r²SCAN run on Na2W4O13 (sodium tetratungstate) in P-1 finished: E_form = -2.26 eV/atom
r²SCAN run on Ca4P2Se in Cmcm finished: E_form = -1.56 eV/atom
r²SCAN run on GeO5SiZn in P2/c finished: density = 3.42 g/cm3, signed distance to the hull of all other phases (positive above) = 73 meV/atom, cohesive energy per atom = 5.20 eV/atom
r2SCAN+rVV10 run on As5MoTi2 in C2/m, NM calculation finished: E_form = -0.52 eV/atom
r²SCAN run on Ba2C2Os in C2/m finished: total magnetic moment per atom = 0.00 μ_B/atom
r²SCAN run on FeNi in Pmma finished: volume per atom = 11.3 Å³ per atom; vs experiment: FeNi (P4/mmm): volume 11.49 Å³/atom (diffraction)
GGA-PBEsol run on Mn3NTi3 in Fd-3m finished: density = 6.50 g/cm3, signed distance to the hull of all other phases (positive above) = 17 meV/atom, DOS at the Fermi level = 0.61 per eV per atom
a learned potential, on a structure that the potential relaxed and DFT didn't run on In2PdSe4 in I-42d finished: volume after relaxation with a machine-learning interatomic potential instead of DFT = 29.33 Å³ per atom, energy of formation ΔEf from a machine-learned interatomic potential at the geometry optimized with that potential rather than DFT = -0.405 eV/atom, machine-learned force field energy above the hull of competing phases (MLFF-optimised geometry, not optimised by DFT) = 190 meV/atom
r²SCAN run on ordered Ge0.75Si0.25 in Pmma finished: volume per atom = 22.1 Å³ per atom
r²SCAN run on BGaMn in C2/m finished: E_form = -0.21 eV/atom
r2SCAN+rVV10 run on Mg3S9Sb4 in C2/m, (20-3) surface finished: surface energy σ = 0.45 J/m²
r²SCAN run on B2GaMn2 in Cmmm finished: E_form = -0.29 eV/atom
r²SCAN run on Cu2PtTi in P21/m finished: total magnetic moment per atom = 0.00 μ_B/atom
r2SCAN+rVV10 run on MnRh3Sb4 in P-31m finished: volume per atom = 19.4 Å³ per atom
r²SCAN run on Ag(HF)(NO3) in P212121 finished: volume per atom = 11.4 Å³ per atom
r²SCAN run on GeO7W2 in P-1 finished: volume per atom = 10.7 Å³ per atom
r²SCAN run on O3ScZr in R32, (0001) surface finished: surface energy σ = 1.31 J/m²
r2SCAN+U run on NiFeHTeO6 in P21 finished: theoretical energy band gap = 2.66 eV
GGA-PBEsol run on Co2N (dicobalt nitride) in Cmmm finished: maximum local magnetic moment = 0.77 μB, spontaneous magnetization = 0.50 T, abs((N_↑ − N_↓)/(N_↑ + N_↓)) at EF = 28 %, lowest energy among non-FM spin configurations, referenced to FM = 7 meV per magnetic atom
r²SCAN run on HfPt6Sc in Fm-3m finished: density = 18.20 g/cm3, signed distance to the hull of all other phases (positive above) = -5 meV/atom, cohesive energy per atom = 6.71 eV/atom, DOS at the Fermi level = 0.42 per eV per atom
r2SCAN+rVV10 run on Cu2P2O7 (copper(II) diphosphate) in P-1 finished: density = 4.20 g/cm3, signed distance to the hull of all other phases (positive above) = 10 meV/atom, cohesive energy per atom = 5.05 eV/atom; vs experiment: Cu2P2O7 (C2/c): density 4.15 g/cm³
LDA run on fluorite-type yttrium(II) hydride, compare: elements finished: V_LDA = 11.15 Å³ per atom, LDA-calculated formation enthalpy ΔHf at 0 K = -0.893 eV/atom; vs experiment: volume 12.02 Å³/atom (diffraction), formation enthalpy -221.8 kJ/mol (cubic, 298 K)
r²SCAN run on Li3Pt6Al in Cmmm finished: volume per atom = 13.9 Å³ per atom
r²SCAN run on Au3LaO6 in Pmmn finished: total magnetic moment per atom = 0.00 μ_B/atom